Simulation summary

B11 TiAg in P4/nmm; PBEsol; unit-cell edge length a 2.876 angstrom; unit-cell edge length c 8.038 angstrom; mass density 7.776 g/cc; mean distance to the closest neighbouring atom 2.823 angstrom; min. Ti–1NN distance 2.769 angstrom; first-shell Ti bond distance (max.) 2.894 angstrom [experiment: a = 2.903 Å]
Zn3SSeTe in P3m1; WC; DOS within ~0.2 eV of EF 0.230 states/eV per atom
Tl₂CO in P3m1, in the unit cell of In₂CO; PBEsol; DOS within ~0.2 eV of EF 0.185 states/eV per atom; mean Fermi speed 5.634 10⁵ m/s
Hf₅S₈Se₂ in P-3m1; PET-OMat-S+D3(BJ) (machine-learned potential); formation energy -1.63 eV/atom
VMoN₂ in P4/mmm, at p = 9 GPa; PBEsol (remark: doubtful); magnetic moment per atom 0.07 μB per atom
CaZnO₂ in P-4m2, +1.5% isotropic strain within the (001) plane; rigid-ion Morse (force field) (remark: doubtful: it relaxed to a cell whose proportions differ from the given one's by over 8%); atomic volume 12.7 Å³ per atom
CdZnSeTe in Pmm2; B3LYP; calculated Eg 1.62 eV
Sn₂Ge₂SSe₇ in Cm, uniaxially strained by +3% along [001]; PBE+D3(BJ); atomic volume 23.7 Å³ per atom
Si₂C₃ in I-4m2; PBEsol; electron effective mass 0.36 mₑ
Sr₂ZrRuO₆ in I4/m, +1.5% isotropic strain within the (001) plane; r2SCAN; strain along the (001) plane normal -0.878 %
HfMoPb₂S₄ in P-6m2, uniaxially strained by +1.5% along [1-100]; rev-vdW-DF2; atomic volume 22.7 Å³ per atom
BiSbSe₃, nanosheet; LDA (remark: without LO-TO splitting); ω_max(Γ) 211 1/cm